DFT results

YTaO4 (P2_1); MACE-MPA-0 (machine-learned potential) (remark: without LO-TO splitting); top optical phonon: 761 cm⁻¹ [measured: YTaO4 (C2/c): highest zone-centre phonon 825 cm⁻¹ (powder, Raman at room temperature)]
CdGePAs (R3m), (11-20) face, 6.1 Å film; DFT (r2SCAN); work function: 5.16 eV
TiVO4 (Cmmm); DFT-PBEsol; energy of formation: -2.77 eV per atom
Zr2GeSiO8 (P-4m2), neutral Ge_Zr center, 24-atom cell, from the pure elements; DFT-PBE; defect formation energy: 6.40 eV
Ba2ZrHfO6 (P4/mmm); DFT (r2SCAN); mean electron mass: 0.53 electron masses
GeSb2SeTe3, neutral Ge vacancy in a sheet, 28-atom cell; DFT-PBE; height between the outermost atoms: 11.04 Å; mean outward shift of the defect site's first shell of neighbours: 0.058 Å; largest shift of a host atom: 0.264 Å
Li8PNH2 (I-4); DFT-PBEsol; mean electronic relative permittivity: 6.100; long-wavelength refractive index (mean over directions): 2.470
Ga3Al2As4Sb (Imm2), (010) face, 8.3 Å film; DFT (r2SCAN); calculated band gap: 1.10 eV